crystal	symmetry	case	theory	calculated VBM–CBM gap [eV]	measured
tetragonal NbZr2O6	I4/mmm	ε_biax = +3.6% in the (110) plane	DFT (PBEsol)	0.00	-
trigonal InAlP2	P3m1	+1% biaxial strain parallel to (0001), zero out-of-plane strain	GW (G0W0 from PBE)	1.86	Al0.5In0.5P (alloy, F-43m): smallest direct gap = 2.61 eV (film, 6e+17 carriers per cm³, p-type cladding layer in laser structure, photoreflectance)
tetragonal YAlN2	P-4m2	67% unlike-species pairs, Pm ordering	HSE06@PBE	1.95	-
GdNi5	P6/mmm	+1.5% uniaxial strain along [11-20]	DFT (PBEsol)	0.00	-
monoclinic Al6P2As3Sb	Cm	-	HSE06 hybrid DFT	2.07	-
rhombohedral Eu2InAl3	R-3m	-	DFT-LDA	0.00	-
orthorhombic TiTaMoAl9	Fmm2	-	DFT (PBE)	0.00	-
cubic BN	F-43m	uniaxial strain ε = +1.2% along [110]	HSE06 hybrid DFT	5.72	unstrained BN (zinc blende, F-43m): band gap = 6.36 eV (8 K, luminescence excitation spectroscopy)
rhombohedral MgZnO2	R-3m	uniaxial strain ε = -2% along [0001]	r2SCAN+D3(BJ)	3.47	MgZnO2 (alloy, P63mc): band gap = 4.5 eV (film)
orthorhombic Mg4HfTiO8	P222_1	-	PBEsol+U	3.91	-
tetragonal MgSn2ZnO4	P4mm	-	optB88-vdW+U	1.42	-
hexagonal BaSc2Zr	P-6m2	at the lattice parameters of BaY2Zr	DFT (PBEsol)	0.00	-
orthorhombic Re3Fe3Pt2	Amm2	uniaxial strain ε = -3% along [001]	DFT (PBE)	0.00	-
rhombohedral HfZr3CN3	R3m	uniaxial strain ε = +1% along [1-100]	r2SCAN meta-GGA	0.00	-
orthorhombic RbLaZr2O6	Amm2	-	DFT (PBEsol)	3.15	-
Mg3ZnO4	Cmmm	-	DFT (PBEsol)	3.30	-
monoclinic Ag2CuSn	Pm	uniaxial strain ε = +2.4% along [010]	DFT (PBE)	0.00	-
GaInO3	C2/m	at 6 GPa	HSE06@PBE	3.22	GaInO3 (β-Ga2O3 type, C2/m) at ambient pressure: band gap = 3.3 eV (approximate)
orthorhombic RbNa5S6	Amm2	-	WC	0.68	-
tetragonal SnGeO2	P4/nmm	ε_biax = -1.5% in the (001) plane	rev-vdW-DF2	0.73	-
rhombohedral Li2TiWO6	R3	at a pressure of 3 GPa	HSEsol	4.97	-
alpha-Si3N4	-	ε_biax = +1.5% in the (0001) plane	GLLB-SC	6.79	unstrained Si3N4 (P31c): optical gap = 5.6 eV (powder, diffuse reflectance edge)
hexagonal NbSi2	-	uniaxial strain ε = +3% along [1-100]	DFT (PBEsol)	0.00	unstrained NbSi2 (P6222): band gap = 0 eV (a metal, no gap)
TiSiO4	Cmmm	-1.5% biaxial strain in the (001) plane	HSEsol	2.63	-
Ba2ZrTiO6	P4/mmm	+2% uniaxial strain along [110]	B3LYP	3.56	unstrained Ba2ZrTiO6 (alloy, Pm-3m): band gap = 3.3 eV (diffuse reflectance)
rhombohedral In5PAs4	R3m	-	r2SCAN meta-GGA	0.28	-
2H delafossite AgAlO2	-	ε_biax = +1.5% in the (0001) plane	GW (G0W0 from PBEsol)	2.79	unstrained AgAlO2 (orthorhombic β, Pna21): band gap = 2.95 eV
orthorhombic PdPtSi2	Pmn2_1	-	PW91	0.00	-
LiBiO3	R-3c	on the lattice of LiNbO3	r2SCAN meta-GGA	1.60	unstrained LiBiO3 (Pccn): optical gap = 1.63 eV (diffuse reflectance)
In2GaAlN4	I-42m	-	HSE06@PBE	1.66	-
CsCl-type CsAu	-	uniaxial strain ε = +2.4% along [001]	DFT (PBEsol)	1.00	unstrained CsAu (Pm-3m): optical gap = 2.6 eV (optical absorption)
rhombohedral Zn2GaIn3O8	R-3m	ε_biax = -2.4% in the (0001) plane	HSE06@PBE	3.10	-